Calculated properties

Compound & Symmetry & Case & Method & Remark & Result & observed \\
\hline
Sr2CuO3 & Immm & +1.2% biaxial strain in the (001) plane & DFT (PBEsol) & - & volume 14 Å³ per atom & unstrained Sr2CuO3 (Immm): volume 14.54 Å³/atom (diffraction) \\
ZrHfZn & I4mm & - & DFT-LDA & without LO-TO splitting & highest zone-center phonon 192 cm⁻¹ & - \\
TiReSSe3 & P3m1 & - & rVV10 & - & volume 21 Å³ per atom & - \\
CaPdBr5 & C2/c & - & DFT (r2SCAN) & - & density 4.253 g/cm³; mean distance to the nearest neighbour 2.573 Å; lattice constant a 9.529 Å; lattice constant b 9.814 Å; lattice constant c 9.751 Å; β of the conventional cell 110.8 ° & - \\
InGa5AlSb7 & No. 160 & - & PET-MAD-S 1.6 (machine-learned potential) & - & volume 30 Å³ per atom & - \\
B2 NiMn & Pm-3m & +4.5% uniaxial strain along [001], other dimensions held & DFT-LDA & - & magnetic moment 2.2 μB per atom & - \\
MgCd3S4 & P3m1 & - & DFT-LDA & - & lowest optical phonon at the zone centre (negative if imaginary) 35.14 cm⁻¹ & - \\
Rb2BaThSe4 & No. 10 & - & r²SCAN+D3(BJ)-ATM+SOC & - & calculated smallest direct gap 2.267 eV & - \\
LiAuTe & No. 216 & - & DFT (r2SCAN) & - & density of states within about 0.2 eV of the Fermi level 0.020 states/eV per atom & - \\
ScZn3AlO6 & No. 160 & - & MACE-MPA-0 (machine-learned potential) & - & lowest optical phonon at the zone centre (negative if imaginary) 58.47 cm⁻¹ & - \\
Ba6Co2NiGe3 & Cm & - & DFT (r2SCAN) & - & magnetic moment 0.2 μB per atom & - \\
Ir2PtZn4 & No. 65 & - & r²SCAN-L & - & density of states within about 0.2 eV of the Fermi level 0.399 states/eV per atom & - \\
CdZn2SeTe2 & No. 3 & uniaxial strain ε = -1.2% along [010] & DFT (PBEsol) & - & volume 25 Å³ per atom & - \\
Ga2Al5Sb7 & No. 160 & - & DFT (PBEsol) & without LO-TO splitting & highest zone-center phonon 326 cm⁻¹ & - \\
Au2CdSnS3Se & No. 8 & - & vdW-DF3-opt1 & - & calculated band gap 0.2 eV & - \\
Cs2AgBiCl6 double perovskite & No. 225 & -0.8% (001) biaxial strain & DFT (PBEsol) & - & static dielectric constant 13 & - \\